LiSmMo2O8 (P1, #1), temperature: 300
functional: Boltzmann equation in r²SCAN
⟨Γ/ω⟩ (phonon BTE, r2SCAN, 300 K): 33.93 %

Li2PbGeS4 (I-42m, #121)
functional: r²SCAN+rVV10
mass density: 4.25 g/cm3
signed distance to the hull of all other phases (positive above): -20 meV/atom
cohesive energy Ec: 3.80 eV atom⁻¹
expt.: density = 4.244 g/cm³ (tetragonal, 173 K, calculated from X-ray cell)

SrAlGeF (P3m1, #156), temperature: 300, grain: 20
functional: Boltzmann equation in the hybrid HSE06
average lattice thermal conductivity at 300 K from the Boltzmann transport equation (HSE06): 3.79 W/(m·K)
lattice thermal conductivity along the least conductive direction at 300 K (BTE, HSE06): 3.41 W/(m·K)
κL,max/κL,min at 300 K (HSE06, BTE): 1.17
average phonon linewidth-to-frequency ratio at 300 K from the Boltzmann transport equation with HSE06: 3.17 %
off-diagonal fraction κOD/κL at 300 K from phonon Boltzmann transport at the HSE06 level: 2.88 %
average lattice thermal conductivity at 300 K for a grain size of 20 nm (HSE06): 1.78 W/(m·K)

Tb4IrAg (F-43m, #216)
functional: r²SCAN
formation energy per atom: -0.54 eV atom⁻¹

ZrTi3N4 (Cmmm, #65)
functional: r²SCAN
superconducting gap variation over the Fermi surface (r2SCAN): 35 %
clean-limit coherence length (r2SCAN): 39 nm
defect-free London length λL with the r2SCAN functional: 37 nm
electron–phonon coupling constant times mean square phonon energy in r2SCAN: 1196 meV²
logarithmic moment ω_log of the Eliashberg spectral function at the r2SCAN level: 29.8 meV

ScMgGa2 (P4/mmm)
functional: r²SCAN
formation energy per atom: -0.49 eV atom⁻¹

CaCdSeS (P3m1, #156), (10-10) face
functional: r²SCAN+rVV10
γ_surf: 0.56 J/m²

Zn2TeS (Cm, #8)
functional: HSE06
calculated electronic band gap: 2.16 eV
expt.: ZnS0.5Te0.5 (alloy): band gap = 2.36 eV

MnAl3 (I4/mmm, #139), (111) face
functional: r²SCAN
vacuum work function: 4.25 eV

ScAlCO (R-3m)
functional: rev-vdW-DF2
average volume per atom: 11.7 A^3/atom
expt.: volume = 11.55 Å³/atom (293 K, diffraction)

BaLa2O4 (Pnma, #62)
functional: r²SCAN+rVV10
mass density: 6.45 g/cm3
signed distance to the hull of all other phases (positive above): -12 meV/atom
cohesive energy Ec: 6.65 eV atom⁻¹

Ca2In2Te5 (P-3m1, #164)
functional: r²SCAN+rVV10
r2SCAN-BTE κl ∥ a at 300 K: 4.14 W/(m·K)
phonon thermal conductivity along b at 300 K from r²SCAN Boltzmann transport calculations: 4.14 W/(m·K)
c-axis κ_lat at 300 K from first-principles Boltzmann transport (r²SCAN): 0.91 W/(m·K)
MFP below which phonons contribute 50% of κ_lat at 300 K (r²SCAN, BTE): 41.6 nm
Tr(κL)/3 of the isotopically pure material at 300 K (BTE, r2SCAN functional): 3.12 W/(m·K)
r2SCAN BTE 4ph share of heat-carrying phonon scattering at T = 300 K: 18.3 %